First-principles data

1. hexagonal CaIn2 (space group P6_3/mmc): GGA-PBEsol density of states within about 0.2 eV of the Fermi level 0.169 states/eV per atom
2. tetragonal Sr2HfPbO6 (space group I4/m): WC mean electron effective mass 0.40 m_e
3. cubic CuO (space group F-43m), pressurized to 1 GPa: GGA-PBE density of states within about 0.2 eV of the Fermi level 1.088 states/eV per atom, mean Fermi velocity 2.950 10⁵ m/s
4. GaAlP2 (space group R3m): r²SCAN hole mass (harmonic mean over directions) 0.285 m_e
5. BN (space group P63/mmc), +2% biaxial strain in the (0001) plane: PBE0@PBE calculated smallest direct gap 5.470 eV; vs observed: BN (hexagonal (layered), P63/mmc): smallest direct gap = 6.42 eV (film, 300 K, photocurrent excitation spectroscopy)
6. Y6CoBr10 (space group P-1): GGA-PBE largest spin moment on one atom 0.151 μB
7. orthorhombic B3N2P (space group Imm2): GGA-PBE calculated smallest direct gap 0.726 eV
8. trigonal ordered SbTe0.5Se0.5 (space group P3m1), under biaxial strain of +1% in the (0001) plane: PBE+D3(BJ) energy relative to the unstrained cell 1.367 meV/atom, mean in-plane stress, positive in tension 0.765 GPa
9. tetragonal ordered In0.2Ga0.8N (space group I-4): MACE-MPA-0 (machine-learned potential) bulk modulus 147 GPa
10. 4H-SiC (space group P6_3mc), under biaxial strain of -0.8% in the (0001) plane: revPBE volume 11 Å³/atom; vs observed: unstrained SiC (R3m): volume = 10.33 Å³/atom (diffraction)
11. cubic NaTaO3 (space group Pm-3m): r²SCAN (remark: doubtful) hole mass (harmonic mean over directions) 1.589 m_e
12. orthorhombic ScTaB4 (space group Pmmm), under biaxial strain of -1% in the (001) plane: GGA-PBEsol calculated band gap 0.0 eV
13. HfSnSe4, two-dimensional crystal: LDA density of states within about 0.2 eV of the Fermi level 0.205 states/eV per atom
14. BiSbSe3, sheet, +4.8% biaxial strain in its plane: LDA lowest optical phonon at the zone centre (negative if imaginary) 46.44 cm⁻¹
15. cubic Ba2ZrSnO6 (space group Fm-3m), in the Ba2TiSnO6 lattice: PBEsol+U calculated smallest direct gap 4.843 eV; vs observed: unstrained BaZr0.5Sn0.5O3 (alloy, Pm-3m): band gap = 4.2 eV (UV-vis diffuse reflectance at room temperature)
16. tetragonal Na4RuO4 (space group I4/m): LAK net magnetic moment 0.2 μB/atom
17. IrTe2 (space group C2/m), +1% biaxial strain in the (001) plane: GGA-PBEsol volume 24 Å³/atom; vs observed: unstrained IrTe2 (C2): volume = 23.77 Å³/atom (100 K, diffraction)
18. HfO2 (space group P42/nmc): GGA-PBE volume 11 Å³/atom; vs observed: HfO2 (P21/c): volume = 11.53 Å³/atom (diffraction)
19. rhombohedral KMoSO (space group R3m): GGA-PBEsol density 4.981 g/cm³, mean distance to the nearest neighbour 2.336 Å, lattice constant a 3.144 Å, lattice constant c 21.39 Å, mean distance from the K site to its 3 nearest neighbours 2.517 Å
20. Li2NbOsO6 (space group R-3): MACE-MPA-0 (machine-learned potential) shear modulus (Hill average) 68.03 GPa, Young's modulus (Hill average) 173.7 GPa, elastic constant C11 217.4 GPa, elastic constant C12 67.60 GPa, elastic constant C13 97.53 GPa, elastic constant C33 205.9 GPa
21. TiWGe2Si2 (space group C2): GGA-PBEsol density 8.341 g/cm³, mean distance to the nearest neighbour 2.541 Å, lattice constant a 4.749 Å, lattice constant b 8.418 Å, lattice constant c 4.918 Å, β of the conventional cell 118.7 °
22. monoclinic W3Ag (space group P2/m), under biaxial strain of +1% in the (010) plane: EAM (force field) energy relative to the unstrained cell 4.616 meV/atom, mean in-plane stress, positive in tension 4.384 GPa
23. monoclinic TiCu3O4 (space group P2/m), pressurized to 1.5 GPa: LAK net magnetic moment 0.1 μB/atom
24. CuBiBr2I2 (space group P2/m), at 1.5 GPa: LDA+U mean electron effective mass 0.40 m_e